Computed values

compound; symmetry; theory; bulk modulus K [GPa]; experiment
TaTi₄B₄N₃; P3̄m1, No. 164; GGA-PBEsol; 293; -
Pt₂PdP₆; Pnnm, No. 58; r2SCAN+rVV10; 176; -
Cs₄Te₃SeS₂; P1̄, No. 2; r2SCAN+rVV10; 14; -
LaAg8In4; I4/mcm; r²SCAN; 81; -
Co₂MoLu₂; Immm, No. 71; r²SCAN; 114; -
Ti5N6; C2/m; r²SCAN; 254; -
SnScSbO₆; P4₂nm, No. 102; r²SCAN; 202; -
GaSiPN₄; R3, No. 146; r²SCAN; 234; -
SnO; R3; r2SCAN+rVV10; 35; SnO (P4/nmm): bulk modulus 35 GPa (powder, energy-dispersive X-ray diffraction under pressure)
wurtz-stannite HgCu₂SiSe₄; -; r²SCAN; 66; -
Na2PbNiO4; C2/m; r2SCAN+U; 102; -
Tb2Ni6GaAl9; P6/mmm; GGA-PBEsol; 126; -
Mo₃NbN; P4/nmm, No. 129; r²SCAN; 290; -
Ta₃ZnCu₄O₁₂; R3, No. 146; r2SCAN+U; 177; -
Mo₅Si₂As; I4/mcm, No. 140; r²SCAN; 240; -
AlCr₂B₂ MAB phase; -; r²SCAN; 206; -
ZrAlTe; P4/nmm, No. 129; r2SCAN+rVV10; 90; -
NiHf₂; I4/mcm, No. 140; r²SCAN; 139; -
GaZn₂LiO₄; I4̄2m, No. 121; r²SCAN; 120; -
Cs₃ScB₂O₆; P2₁, No. 4; r²SCAN; 27; -
InNb₂Hf₂; P4/nmm, No. 129; GGA-PBEsol; 131; -
Zr5IrSb3; P63/mcm; r²SCAN; 123; -
V₃SiB₄; Pmmm, No. 47; GGA-PBEsol; 270; -
SnGa₂MgAs₄; I4̄2m, No. 121; r2SCAN+rVV10; 64; -